DFT results

When HfTiO$_4$ (hafnium titanate) (C2/m) is calculated with GGA-PBE, the smallest interatomic separation is 1.817 angstrom.
Experimentally, NiAs2 (Pnnm) has a = 4.758, b = 5.795, c = 3.545 Å (powder, on the paper's own axes). When rammelsbergite (nickel diarsenide) (Pnnm) is calculated with DFT-LDA, the a is 4.662 angstrom, the unit-cell edge length b is 5.701 angstrom and the cell parameter along the c axis is 3.518 angstrom.
When HfZrN$_2$ (Pmmn) is calculated with GGA-PBE (remark: without LO-TO splitting), the highest phonon wavenumber at q = 0 (without LO–TO splitting) is 630 cm-1.
When PtCoOSe(11$\bar{2}$0) surface (R3m) (4.6 Å film) is calculated with GGA-PBE (remark: doubtful: it includes the strain energy of another functional's geometry), the surface energy is 0.66 J/m^2.
Experimentally, BN (hexagonal (h-BN), P63/mmc) has a smallest direct gap of 6.45 eV (film, doped, 300 K, photocurrent excitation spectroscopy). We ran HSE06@PBE on a nanosheet of BN (boron nitride) (P$\bar{6}$m2) (2 layers) and found that its theoretical minimum vertical band gap is 5.926 eV.
When the (001) surface of NiSi (Pmmn) (18.7 Å film) is calculated with GGA-PBE (remark: doubtful: it includes the strain energy of another functional's geometry), the surface energy is 1.84 J/m^2.
We ran GGA-PBE on a nanosheet of TaMoS$_4$ (C2/m) (2 layers) and found that its D(E) averaged from about 0.2 eV below to about 0.2 eV above E$_F$ is 0.458 states/eV per atom.
We ran r2SCAN+rVV10 on a neutral sulfur vacancy (next to 3 Mo) in NbMoS$_4$ (P$\bar{6}$m2) (24-atom cell) and found that its D(E) averaged from about 0.4 eV below to about 0.4 eV above E$_F$ is 0.426 states/eV per atom.